First-principles data

* HfTiSe<sub>2</sub>Te<sub>2</sub> [C2/m]: rev-vdW-DF2 calculated density 6.856 g cm⁻³, average nearest-neighbour interatomic distance 2.668 Å, a-axis lattice constant 14.31 Å, lattice parameter b 3.709 Å, lattice constant c 6.487 Å, lattice angle β of the conventional cell 115.9 °
* Ga<sub>4</sub>Al<sub>2</sub>N<sub>5</sub>P [Cm]: HSE06 hybrid DFT calculated band gap 1.03 eV
* Ag<sub>2</sub>SnCl<sub>6</sub> [R-3], -3% biaxial strain parallel to (0001): HSE06+D3(BJ) calculated E<sub>g</sub> (direct) 3.274 eV
* CaCu<sub>2</sub>Al [R-3m]: HSE06 hybrid DFT lowest optical-branch frequency at the BZ center (negative for an imaginary mode) 111.8 cm^-1
* Ag<sub>2</sub>NiGeSe<sub>4</sub> [Pmn2<sub>1</sub>]: r2SCAN meta-GGA average volume per atom 23.5 Å3/atom
* Sn2Cd2S3Se [Pmm2]: TASK m<sub>h</sub>* (harmonic average over directions) 0.822 m0
* L10 NiPt, [001], [100] shear strain component = +1.5%: r²SCAN+rVV10 total magnetic moment per atom 0.63 μ_B/atom [observed: unstrained Ni0.5Pt0.5 (alloy, Fm-3m): saturation moment per atom = 0.22 μB (average moment per atom)]
* V2Al [Fmmm]: PET-OMat-S (machine-learned potential) average volume per atom 14.1 Å3/atom
* CsCl-type ZnY: DFT (PBEsol) bulk modulus K 67 GPa [observed: bulk modulus = 62 GPa]
* TaMoIrRh [Pmmm], at the lattice parameters of WMoIrRh: DFT (PBEsol) density of electronic states g(E) within roughly 0.2 eV on either side of the Fermi level 0.767 states/eV per atom, Voigt–Reuss–Hill shear modulus 150.0 GPa, modulus of elasticity (Hill average) 392.3 GPa, isotropic Poisson ratio (VRH) 0.307, v<sub>L</sub> (polycrystal) 5.737 km/s, polycrystalline transverse sound velocity 3.025 km/s
* Gd2CrO6 [I-42m]: DFT (PBEsol) average volume per atom 13.8 Å3/atom
* Pb<sub>4</sub>CdSe<sub>3</sub>Te<sub>2</sub> [R-3m]: DFT (PBEsol) electron band mass 0.17 m0
* Y2SnTe4 [Cm], at 1.5 GPa: GLLB-SC electron band mass 0.36 m0
* Ti<sub>5</sub>Ir [P4/mmm]: HSE06 hybrid DFT (remark: doubtful: it includes the strain energy of another functional's geometry) formation enthalpy -0.35 eV per atom
* PbCd<sub>2</sub>SSe<sub>2</sub> [P3m1]: DFT (PBEsol) average volume per atom 23.2 Å3/atom
* NbAuIn [P6<sub>3</sub>/mmc], at the lattice parameters of NbAuAl: r2SCAN meta-GGA density of electronic states g(E) within roughly 0.2 eV on either side of the Fermi level 0.639 states/eV per atom, Voigt–Reuss–Hill shear modulus 90.60 GPa, modulus of elasticity (Hill average) 243.2 GPa, stiffness matrix element C11 421.8 GPa, stiffness matrix element C12 266.3 GPa, stiffness matrix element C13 157.7 GPa
* C<sub>14</sub>H<sub>10</sub>B<sub>2</sub>Cl<sub>4</sub>O<sub>4</sub> [P-1]: r²SCAN+D4 (remark: doubtful) electron band mass 3.48 m0
* K<sub>2</sub>TiBr<sub>4</sub>I<sub>2</sub> [C2/m]: DFT (PBEsol) average volume per atom 33.1 Å3/atom
* Co2Cu5Ni5 [C2/m], +0.75% biaxial strain in the (001) plane: EAM (force field) total energy per atom referenced to zero strain 0.705 meV atom⁻¹, average in-plane normal stress (+ tensile, − compressive) 1.300 GPa
* Fe<sub>4</sub>Ti<sub>3</sub>Si [Im-3m], external pressure of 15 GPa: HSE06 hybrid DFT calculated band gap 0.00 eV
* W<sub>4</sub>Mo<sub>3</sub> [R-3m]: r2SCAN meta-GGA bulk modulus K 300 GPa
* beta-KrF<sub>2</sub> [P4<sub>2</sub>/mnm], external pressure of 1 GPa: HSE06+D3 electron band mass 1.16 m0
* Sr2CoReO6 [I4/m]: DFT (PBEsol) average volume per atom 12.0 Å3/atom [observed: volume = 12.30 Å³/atom (diffraction)]
* Co<sub>5</sub>Pt<sub>4</sub>Ni [Pmmm]: HSE06 hybrid DFT (remark: doubtful: it includes the strain energy of another functional's geometry) formation enthalpy -0.32 eV per atom